Pt₄Zn in I4/m, #87 by optB86b-vdW → density of states within about 0.2 eV of the Fermi level 1.090 states/eV per atom
Ga₃AlN₂Sb₂ in R3m, #160 by r2SCAN → density 5.776 g/cm³, mean distance to the nearest neighbour 2.253 Å, lattice constant a 3.156 Å, lattice constant c 50.74 Å, mean distance from the N site to its 4 nearest neighbours 1.939 Å
MoO₂Cl₂ (molybdenum dichloride dioxide) in Cc, #9 by rVV10 (remark: without LO-TO splitting) → highest zone-center phonon frequency 925 cm-1
Ti₂Pt₂GeSi in P-4m2, #115 by TPSS → hole mass (harmonic mean over directions) 0.704 m_e
GaTaO4 in F-43m by r2SCAN → lowest optical phonon at the zone centre (negative if imaginary) 19.16 cm⁻¹, mean electronic relative permittivity 2.248, long-wavelength refractive index (mean over directions) 1.499, birefringence (extraordinary less ordinary index) 0.000
Al₂CoRh₃Ni₂ in Fmmm, #69 by PBEsol → bulk modulus 217 GPa
Nb3In in Pm-3n by r2SCAN+SOC → volume 18.7 Å³/atom; vs measured: volume 18.64 Å³/atom (diffraction)
KBrI₂ in P6₃/mmc, #194 by r2SCAN (remark: without LO-TO splitting) → highest zone-center phonon frequency 187 cm-1
Ga₃AlNSb₃ in Cm, #8 by r2SCAN → density of states within about 0.2 eV of the Fermi level 0.157 states/eV per atom
RbCdInBr₆ in P312, #149 by r2SCAN+D3(BJ)-ATM → volume 35.9 Å³/atom
Mg2HgZn2Te5 in R3m by PBEsol → elastic constant C13 27.71 GPa, elastic constant C33 73.12 GPa, elastic constant C44 12.27 GPa, Poisson's ratio (Hill average) 0.338, longitudinal speed of sound in a polycrystal 3.389 km/s, transverse speed of sound in a polycrystal 1.675 km/s
Mg₃HgO₄ in P3m1, #156 by PBEsol → elastic constant C11 147.4 GPa, elastic constant C12 88.01 GPa, elastic constant C13 78.52 GPa, elastic constant C33 208.7 GPa, shear modulus (Hill average) 28.22 GPa
CaLa in P-3m1, #164 by r2SCAN → formation energy 0.03 eV/atom
RuNiCu in P4mm, #99 by BEEF-vdW → volume 12.5 Å³/atom
alpha-TiCr₂ by PBEsol+DMFT → largest lasting moment of a d shell in the paramagnet 0.128 μB, largest instantaneous moment of a d shell 1.990 μB, mass enhancement of the quasiparticles 1.224
MnCo5Ni2 in I4/mmm by MACE-MPA-0 (machine-learned potential) → bulk modulus 186 GPa